DFT results

rhombohedral Zn<sub>2</sub>Pb<sub>2</sub>CdSe<sub>5</sub> (R3m)
functional: PBEsol
remark: without LO-TO splitting
highest phonon wavenumber at q = 0 (without LO–TO splitting): 205 cm⁻¹

tetragonal Rh<sub>2</sub>CoTa (P4/mmm)
functional: r2SCAN
lowest zone-center optical phonon frequency (negative if imaginary): 130.7 cm⁻¹

wurtzite magnesium selenide (P6<sub>3</sub>mc), +3.6% biaxial strain in the (11-20) plane
functional: LDA
theoretical E<sub>g</sub> (direct): 2.034 eV
measured: unstrained MgSe (zinc blende, F-43m): band gap = 4.05 eV (300 K)

BaSrAg2S2Se (Cm)
functional: r2SCAN
minimum distance from Se to its nearest neighbors: 2.687 Å
longest Se–X distance (X = first-shell neighbor): 3.241 Å

orthorhombic Zn<sub>3</sub>Hg<sub>2</sub>S<sub>2</sub>Te<sub>3</sub> (Imm2), -1% uniaxial strain along [100]
functional: HSE12+SOC
theoretical VBM–CBM gap: 0.78 eV

Cs2CaBrClI2 (Immm)
functional: r2SCAN
maximum zone-centre vibrational frequency of the computational cell: 246.2 cm⁻¹
enthalpy of mixing ΔH<sub>mix</sub> from the I4/mmm end members Cs<sub>2</sub>CaCl<sub>2</sub>I<sub>2</sub> and Cs<sub>2</sub>CaBr<sub>2</sub>I<sub>2</sub>: 0.825 meV atom⁻¹

cubic HgPtTaLi (F-43m), on the lattice of LiTaPtZn
functional: HSE12s
theoretical VBM–CBM gap: 1.56 eV

cubic PdRuHf<sub>2</sub> (Fm-3m)
functional: PET-OMat-S (machine-learned potential)
lowest zone-center optical phonon frequency (negative if imaginary): 103.6 cm⁻¹

triclinic Sn<sub>3</sub>Ga<sub>3</sub>Au<sub>2</sub>CuZr<sub>3</sub> (P-1)
functional: PBEsol
lowest zone-center optical phonon frequency (negative if imaginary): 35.90 cm⁻¹

monoclinic AuCu<sub>5</sub> (C2/m)
functional: r2SCAN
remark: without LO-TO splitting
highest phonon wavenumber at q = 0 (without LO–TO splitting): 235 cm⁻¹

orthorhombic HgSiTe (Pmn2<sub>1</sub>)
functional: r2SCAN
volume per atom: 28.5 Å³ per atom

Ga3AlNAs3 (Pmm2), on the lattice of Ga3AlNP3
functional: r2SCAN
lowest zone-center optical phonon frequency (negative if imaginary): 59.43 cm⁻¹

chalcopyrite zinc tin nitride (I-42d), at 5 GPa
functional: SevenNet-l3i5+D3(BJ) (machine-learned potential)
volume per atom: 13.2 Å³ per atom

monoclinic Cd<sub>3</sub>PbSe<sub>4</sub> (Cm)
functional: PBEsol
ΔE<sub>f</sub>: -0.48 eV atom⁻¹

alpha′-gallium(III) sulfide (Cc), -1.5% uniaxial strain along [010]
functional: PET-OMat-S (machine-learned potential)
remark: without LO-TO splitting
highest phonon wavenumber at q = 0 (without LO–TO splitting): 387 cm⁻¹
measured: unstrained Ga2S3 (Cc): highest zone-centre phonon = 411 cm⁻¹ (powder, infrared spectroscopy)

Rb2TiBr2Cl4 (I4/mmm)
functional: LDA
mean clamped-ion dielectric constant: 3.698
orientationally averaged refractive index in the long-wavelength limit: 1.923
birefringence n<sub>∥</sub> − n<sub>⊥</sub> relative to the optic axis: 0.092

tetragonal InPd<sub>5</sub>Se (P4/mmm)
functional: r2SCAN
unit-cell parameter a: 4.047 Å
unit-cell edge length c: 7.072 Å
mass per unit volume: 10.41 g/cc
average nearest-neighbour interatomic distance: 2.634 Å
measured: a = 4.027, c = 6.983 Å (powder XRD)

rhombohedral ZnHg<sub>4</sub>Se<sub>2</sub>Te<sub>3</sub> (R3m), -3% biaxial strain in the (11-20) plane
functional: r2SCAN
remark: without LO-TO splitting
highest phonon wavenumber at q = 0 (without LO–TO splitting): 188 cm⁻¹

3R-tungsten disulfide (R3m), +1% uniaxial strain along [11-20]
functional: rev-vdW-DF2
remark: without LO-TO splitting
highest phonon wavenumber at q = 0 (without LO–TO splitting): 423 cm⁻¹
measured: unstrained WS2 (P63/mmc): highest zone-centre phonon = 438.3 cm⁻¹ (powder, 300 K, infrared reflectance)

tetragonal Al<sub>3</sub>Ir<sub>4</sub>W (P4/mmm)
functional: PET-OMat-S (machine-learned potential)
ΔE<sub>f</sub>: -0.77 eV atom⁻¹

cubic calcium zirconate (CaZrO<sub>3</sub>) (Pm-3m), on the lattice of CaGeO3
functional: r2SCAN
lowest zone-center optical phonon frequency (negative if imaginary): -356.4 cm⁻¹

monoclinic SnZnNa<sub>2</sub>SeS<sub>3</sub> (Cm)
functional: PBEsol
ΔE<sub>f</sub>: -0.76 eV atom⁻¹

monoclinic RuAsSe (P2<sub>1</sub>/c)
functional: B1WC
theoretical VBM–CBM gap: 1.41 eV

LaTi2CoPd (I4mm)
functional: MACE-MPA-0 (machine-learned potential)
Hill-averaged shear modulus G<sub>H</sub>: 22.06 GPa
Young's modulus (Voigt–Reuss–Hill average): 61.17 GPa
c<sub>11</sub>: 130.3 GPa
c<sub>12</sub>: 70.14 GPa
c<sub>13</sub>: 80.66 GPa
c<sub>33</sub>: 94.22 GPa